Computed values

| crystal | space group | case | experiment | functional | remark | result |
|---|---|---|---|---|---|---|
| antimony selenide bromide (SbSeBr) | P3m1 | P3m1 order with 25% unlike pairs | - | PET-OMat-S (machine-learned potential) | doubtful: it includes the strain energy of another functional's geometry | E − E(P63mc ordering) 154.7 meV/atom |
| AlYI | P3̄m1 | - | - | HSE06+D3(BJ) | doubtful: it includes the strain energy of another functional's geometry | formation energy from the elements -1.21 eV per atom |
| Hf4ZrAg5 | P4/mmm | - | - | r2SCAN meta-GGA | - | density 11.56 g/cm^3; cell parameter a 3.033 Å; lattice constant c 21.00 Å; mean distance d_avg of the 8 nearest atoms from the Hf site 2.992 Å |
| Ca2Ir3As4 | P4mm | +0.75% uniaxial strain along [001] | - | r2SCAN meta-GGA | - | total energy per atom referenced to zero strain 0.379 meV/atom; σ (uniaxial, tension positive) 0.800 GPa |
| DyHgPb | F-43m | - | - | r2SCAN meta-GGA | - | density of electronic states g(E) within roughly 0.2 eV on either side of the Fermi level 2.841 states/eV per atom; Fermi-surface average of v_F 1.023 10⁵ m/s; spin polarization P close to the Fermi level -83.39 %; largest on-site spin moment 4.444 μ_B |
| Pd₁₂Mn₃Mo | P4/mmm | - | - | DFT (PBEsol) | - | density of electronic states g(E) within roughly 0.4 eV on either side of the Fermi level 0.872 states/eV per atom; spin polarization P close to the Fermi level 19.65 %; largest on-site spin moment 3.784 μ_B |
| C₂₀H₁₇ClN₂O₄ | P1 | at 8 GPa | - | HSE06+D3 | - | distance from H to its farthest first-shell neighbor 1.086 Å; ΔV/V_0 -22.82 % |
| GeSc₂S₄ | C2/m | on the lattice of GeIn2S4 | - | DFT (PBEsol) | - | theoretical band gap E_g 0.58 eV |
| PdCoS₃ | R3c | - | - | r2SCAN meta-GGA | - | density 5.487 g/cm^3; average nearest-neighbor distance 2.285 Å; cell parameter a 5.921 Å; lattice constant c 15.64 Å; mean distance d_avg of the 4 nearest atoms from the S site 2.349 Å |
| lead monosulfide (PbS) | Amm2 | - | PbS (phase not stated): band gap 0.41 eV (bulk value) | GW (G0W0@r2SCAN) | - | theoretical band gap E_g 0.57 eV |
| Pb3SnS4 | Cmmm | on the lattice of Pb3SnSe4 | - | WC | - | theoretical band gap E_g 0.24 eV |
| SnPtBa | P2₁3 | - | - | PET-OMat-S (machine-learned potential) | - | G_Hill 14.12 GPa; E_VRH 38.89 GPa; c11 70.35 GPa; c12 44.01 GPa; c44 14.79 GPa; Hill-averaged Poisson ratio 0.377 |
| TiHfCa₃O₇ | I4mm | at 4 GPa | - | LAK | - | directional harmonic mean hole mass ⟨1/m_h*⟩⁻¹ 1.355 m_0 |
| C₁₂H₁₆CdN₂O₈ | C2/m | at 4.5 GPa | - | HSE06+D3(BJ) | - | electron band mass 1.56 m_0 |
| CrB-type scandium monosilicide | - | +3% biaxial strain in the (100) plane | - | WC | - | density of electronic states g(E) within roughly 0.2 eV on either side of the Fermi level 0.593 states/eV per atom; Fermi-surface average of v_F 3.931 10⁵ m/s; total energy per atom referenced to zero strain 20.92 meV/atom; average in-plane normal stress (+ tensile, − compressive) 5.797 GPa |
| LuSb₂O₄Cl | P4/mmm | - | - | SevenNet-l3i5 (machine-learned potential) | - | bulk modulus 82 GPa |
| potassium ytterbium selenide (KYbSe₂) | P6₃/mmc | - | KYbSe2 (R-3m): volume 27.68 Å³/atom (293 K, diffraction) | ωB97X | - | volume per atom 28.5 A^3/atom |
| AlNiIrFe | Pmmm | - | - | PET-OMat-S (machine-learned potential) | - | volume per atom 12.8 A^3/atom |
| In₃Se | R3̄m | - | - | RPA@r2SCAN | - | formation energy from the elements -0.23 eV per atom |
| HgPb₃Te₄ | P4/mmm | at 6 GPa | - | rMS-RPBEl | - | reflectance at 589 nm 67.58 %; k (589 nm) 4.941; refractive index n (λ = 193 nm) 1.421; k (193 nm) 1.684 |
| ordered Hg₀.₄Zn₀.₆S₀.₄Te₀.₆ | R3m | - | - | Stillinger-Weber (force field) | - | c44 20.89 GPa; Hill-averaged Poisson ratio 0.344; polycrystalline P-wave velocity 3.852 km s⁻¹; S-wave velocity of the polycrystalline material 1.879 km s⁻¹; elastic-constant Debye temperature T_D 210.3 K |
| SiSb₄Se₇ | P3̄m1 | on the lattice of SiBi4Se7 | - | rVV10 | - | c44 17.07 GPa; Hill-averaged Poisson ratio 0.213 |
| Ag₇Pt₃ | C2/m | - | - | r2SCAN meta-GGA | - | cell parameter a 14.55 Å; b-axis lattice constant 4.058 Å; lattice constant c 5.714 Å; density 13.47 g/cm^3; average nearest-neighbor distance 2.834 Å; β (conventional cell) 101.7 ° |
| sodium carbodiimide (Na₂CN₂) | C2/m | +1% biaxial strain in the (001) plane | - | DFT (PBEsol) | - | electron band mass 0.72 m_0 |